First-principles data

| Compound | Symmetry | Case | observed | Method | Result |
|---|---|---|---|---|---|
| LaCu<sub>2</sub>Si<sub>2</sub> | I4/mmm | point defect Ge<sub>Si</sub>, 1 in 10 | - | r²SCAN | cell parameter a 4.162 Å; lattice parameter c 9.890 Å; average of the 5 shortest interatomic distances from the doping site 2.502 Å; relative change in volume per atom 0.608 % |
| RbMnSb | P4/nmm | under -1.5% of biaxial strain in the (001) plane (on the ordered crystal's own axes) | unstrained RbMnSb (P4/nmm): a = 4.717 Å (powder, 9.9 K, neutron diffraction) | GGA-PBEsol | cell parameter a 4.497 Å; lattice parameter c 8.712 Å |
| LiH | Fm-3m | - | a = 4.069 Å (rock-salt, single crystal, 298 K, deuteride, 7LiD isotopic composition, x-ray diffraction) | GGA-PBEsol | cell parameter a 3.980 Å |
| SnGeSi2O8 | Pm | Ta substituting for Sn, 1 in 4 | - | GGA-PBEsol | cell parameter a 4.376 Å; lattice parameter b 2.859 Å; lattice parameter c 8.901 Å; average of the 6 shortest interatomic distances from the doping site 2.008 Å; relative change in volume per atom 0.011 % |
| SnGe<sub>2</sub>C | R3m | point defect Si<sub>Ge</sub> (next to 3 Ge and 1 Sn), 1 in 14 | - | GGA-PBEsol | cell parameter a 3.763 Å; lattice parameter c 18.72 Å; average of the 4 shortest interatomic distances from the doping site 2.402 Å; relative change in volume per atom -0.488 % |
| TaNb<sub>5</sub>N<sub>6</sub> | Pmm2 | - | - | GGA-PBEsol | cell parameter a 2.930 Å; lattice parameter b 8.563 Å; lattice parameter c 5.073 Å |
| beta-Si3N4 | P63/m | S substituting for N (site 1 of 2), 1 in 24 | - | GGA-PBEsol | cell parameter a 7.706 Å; lattice parameter c 2.929 Å; average of the 3 shortest interatomic distances from the doping site 2.182 Å; relative change in volume per atom 2.675 % |
| double perovskite Ba<sub>2</sub>NdNbO<sub>6</sub> | - | point defect P<sub>O</sub> (4-fold site), 16.7% P | - | GGA-PBEsol | cell parameter a 10.78 Å; lattice parameter b 6.411 Å; lattice parameter c 6.384 Å; mean dopant–nearest-neighbour distance 2.589 Å; relative change in volume per atom 11.54 % |
| AlAs | - | (10-10) film, about 14 Å thick | - | DFT-LDA | cell parameter a 3.976 Å; lattice parameter b 6.536 Å; mean nearest-neighbor separation 2.412 Å; thickness between the outermost atoms 11.97 Å |
| CuPt-ordered Ga<sub>2</sub>PAs | - | - | - | GGA-PBEsol | cell parameter a 3.922 Å; lattice parameter c 19.23 Å |
| Rb<sub>2</sub>K<sub>2</sub>OBr<sub>2</sub> | Imm2 | point defect Ba<sub>K</sub> (6-fold site), 25% Ba | - | GGA-PBE | cell parameter a 5.300 Å; lattice parameter b 5.542 Å |
| Zr<sub>3</sub>GeO<sub>8</sub> | I-42m | point defect Y<sub>Zr</sub> (8-fold site), 1 in 6 | - | GGA-PBEsol | cell parameter a 5.032 Å; lattice parameter c 10.53 Å; average of the 8 shortest interatomic distances from the doping site 2.303 Å; relative change in volume per atom 2.666 % |